Simulation summary

Within GGA-PBEsol, rocksalt gallium nitride (uniaxial ε_[001] = +2%, ε$_{⊥}$ = 0) is found to have a calculated direct gap E$_{g}$,dir of 2.458 eV. In the lab, unstrained GaN (hexagonal, P63mc) shows a band gap of 3.4 eV. InTi$_{2}$LuC (P4/mmm, #123) was studied in PET-OMat-S (machine-learned potential), where its single-crystal elastic constant C44 equals 66.95 GPa, its ν (Hill average) equals 0.213, its longitudinal sound velocity v$_{l}$ (polycrystalline) equals 5.538 km s⁻¹, its transverse sound velocity v$_{t}$ of the polycrystalline aggregate equals 3.346 km s⁻¹ and its Debye temperature Θ$_{D}$ from the average sound velocity equals 425.0 K. Cd8S6SeTe (R3m) (+2% uniaxial strain along [0001]) was studied in GGA-PBEsol, where its strain-induced change in total energy equals 2.124 meV per atom and its σ$_{uniaxial}$ (tensile > 0) equals 1.323 GPa. Within PET-OMat-S (machine-learned potential), CuNi$_{2}$Ir (P4/mmm, #123) is found to have a highest Γ-point phonon frequency of the simulation cell of 260.9 cm^-1. Within GGA-PBEsol, Bi$_{3}$Sb$_{2}$S (P$\bar{3}$m1, #164) is found to have an average volume per atom of 29 Å3/atom. Rh2AlSi2 (P-3m1) was studied in OFR2, where its density of states within about 0.2 eV of the Fermi energy equals 0.236 states/eV per atom. Within PET-MAD-S 1.6 (machine-learned potential), HgPdTl$_{2}$Cl$_{6}$ (C2/m, #12) is found to have an average volume per atom of 29 Å3/atom. Within GGA-PBEsol, Li$_{3}$Sr (Pm$\bar{3}$m, #221) is found to have a density of states within about 0.4 eV of the Fermi energy of 0.832 states/eV per atom and a highest Γ-point phonon frequency of the simulation cell of 253.8 cm^-1. Within rev-vdW-DF2, WTaGeSi$_{3}$ (P4mm, #99) (remark: doubtful: it includes the strain energy of another functional's geometry) is found to have a ΔE$_{f}$ of -0.2 eV atom⁻¹. Within HSE06, PdLa$_{2}$Mg$_{2}$ (I4/mmm, #139) is found to have a lowest q = 0 optical phonon frequency ν$_{opt}$ (minus sign if imaginary) of 51.88 cm^-1. In$_{3}$AlN$_{4}$ (Pm$\bar{3}$m, #221) was studied in LDA (remark: without LO-TO splitting), where its top zone-centre optical mode equals 555 cm^-1. Au$_{2}$RhY (P4/mmm, #123) was studied in HSE06, where its lowest q = 0 optical phonon frequency ν$_{opt}$ (minus sign if imaginary) equals 94.63 cm^-1. Within GGA-PBEsol, In<sub>2</sub>AlGaP<sub>2</sub>Sb<sub>2</sub> (Pm, No. 6) is found to have a compression modulus of 58 GPa. Within vdW-DF2, cubic cadmium telluride is found to have an average volume per atom of 39 Å3/atom. When it is measured, the volume is 34.01 Å³/atom (diffraction). Ga$_{2}$InP$_{2}$As (I$\bar{4}$m2, #119) was studied in DD-RSH-CAM, where its calculated E$_{g}$ equals 1.5 eV. Within HSE06, InB$_{4}$PSbAs$_{3}$ (P1, #1) is found to have a calculated E$_{g}$ of 1.5 eV. Sc2InAlN4 (R-3m) was studied in GGA-PBEsol, where its Voigt–Reuss–Hill shear modulus equals 124.0 GPa, its Young's modulus (Voigt–Reuss–Hill average) equals 311.6 GPa, its single-crystal elastic constant C11 equals 410.0 GPa, its single-crystal elastic constant C12 equals 133.5 GPa and its single-crystal elastic constant C13 equals 102.3 GPa. Within GGA-PBEsol, MgYCuGa (F-43m) is found to have a compression modulus of 74 GPa. Within HSE06, Sb$_{3}$GaN$_{2}$As$_{2}$ (Amm2, #38) is found to have a calculated E$_{g}$ of 0.0 eV. ZnHgSe$_{2}$ (R3m, #160) was studied in PET-OMAD-S (machine-learned potential), where its average volume per atom equals 25 Å3/atom. Ru2Pt3 (R-3m) (+0.8% biaxial strain in the (0001) plane) was studied in r²SCAN, where its lattice parameter a equals 2.746 Å, its lattice constant c equals 33.87 Å, its crystallographic density D$_{x}$ equals 17.73 g/cm³, its average nearest-neighbor distance equals 2.681 Å, its distance from platinum to the closest atom in its first coordination shell equals 2.746 Å and its d$_{max}$ from Pt to its first coordination shell equals 2.846 Å. AlB2-type zirconium diboride was studied in N12, where its c-axis resistivity–mean free path product equals 24.96 10⁻¹⁶ Ω m². Within MN15-L, barium orthogermanate (I4/mmm, #139) (constrained to the Ba$_{2}$SnO$_{4}$ lattice) is found to have a calculated direct gap E$_{g}$,dir of 3.071 eV. ZnCoMn$_{2}$ (P4mm, #99) (P = 5 GPa) was studied in LAK, where its total magnetic moment per atom equals 2.1 μB/atom.